According to DFT (PBEsol), PdIn2 (No. 129) has a D(E) averaged from about 0.2 eV below to about 0.2 eV above EF of 0.257 states/eV per atom, a free-carrier plasma energy averaged over all directions of 5.944 eV, a bare in-plane plasma frequency ωp,ab of 6.766 eV, a c-axis Drude plasma frequency of 3.800 eV, a direction-averaged ρλ of 14.88 10⁻¹⁶ Ω m² and a basal-plane ρλ of 11.89 10⁻¹⁶ Ω m². At the LAK level, AuPt2 (No. 164) shows a D(E) averaged from about 0.2 eV below to about 0.2 eV above EF of 1.165 states/eV per atom and an average band velocity magnitude at EF of 4.139 10⁵ m/s. At the r2SCAN meta-GGA level, NiTe (No. 166) (uniaxial [1-100] strain of -2%) shows a D(E) averaged from about 0.2 eV below to about 0.2 eV above EF of 0.648 states/eV per atom and an average band velocity magnitude at EF of 5.199 10⁵ m/s. At the r2SCAN+rVV10 level, WSn2S2Se4 (No. 156) shows a D(E) averaged from about 0.2 eV below to about 0.2 eV above EF of 0.195 states/eV per atom, a Hill shear modulus of 23.78 GPa, a VRH-averaged elastic modulus E of 59.05 GPa, an elastic stiffness coefficient c11 of 135.1 GPa, an elastic stiffness coefficient c12 of 35.53 GPa and an elastic stiffness coefficient c13 of 12.37 GPa. According to HSE06 hybrid DFT, LaNiCuGa (R3m) (-1.5% uniaxial strain along [1-100]) has a D(E) averaged from about 0.2 eV below to about 0.2 eV above EF of 0.578 states/eV per atom, an average band velocity magnitude at EF of 4.633 10⁵ m/s, a strain energy of 1.021 meV atom⁻¹ and a uniaxial stress (tension positive) of -1.356 GPa. At the DFT-LDA level, ZrIn3 (No. 139) ((001) biaxial strain, ε∥ = +2.4%, ε⊥ = 0) shows a D(E) averaged from about 0.2 eV below to about 0.2 eV above EF of 0.394 states/eV per atom, an average band velocity magnitude at EF of 5.814 10⁵ m/s, a strain energy of 15.61 meV atom⁻¹ and an average in-plane stress (σxx + σyy)/2 (tensile > 0) of 5.156 GPa. At the r2SCAN meta-GGA level, AgNO3 (R-3c) shows a D(E) averaged from about 0.2 eV below to about 0.2 eV above EF of 1.062 states/eV per atom. According to DFT-LDA, LaNi2P2 (No. 139) (ε_biax = -1% in the (001) plane) has a D(E) averaged from about 0.2 eV below to about 0.2 eV above EF of 0.390 states/eV per atom, a strain energy of 2.535 meV atom⁻¹ and an average in-plane stress (σxx + σyy)/2 (tensile > 0) of -2.161 GPa. At the DFT-LDA level, Ti2Sn (No. 194) ((0001) biaxial strain, ε∥ = +3%, ε⊥ = 0) shows a D(E) averaged from about 0.2 eV below to about 0.2 eV above EF of 0.673 states/eV per atom, a strain energy of 29.13 meV atom⁻¹ and an average in-plane stress (σxx + σyy)/2 (tensile > 0) of 9.004 GPa. According to r2SCAN+SOC, ZrRhPdAu (No. 47) has a D(E) averaged from about 0.2 eV below to about 0.2 eV above EF of 0.188 states/eV per atom and an average band velocity magnitude at EF of 3.607 10⁵ m/s. In the lab, CaFeO3 (Pnma) shows an ordered moment of 3.5 μB (for Fe, the larger of two Fe moments, in a spiral model, at 15 K, by neutron diffraction, on a powder). According to MS-B86bl, cubic perovskite CaFeO3 (Pm-3m) has a D(E) averaged from about 0.2 eV below to about 0.2 eV above EF of 0.203 states/eV per atom, an electron spin polarization in an energy window around EF of -27.31 % and a maximum site-projected spin moment of 3.019 Bohr magnetons. According to DFT (PBEsol), PbGe (No. 156) has a D(E) averaged from about 0.2 eV below to about 0.2 eV above EF of 0.431 states/eV per atom.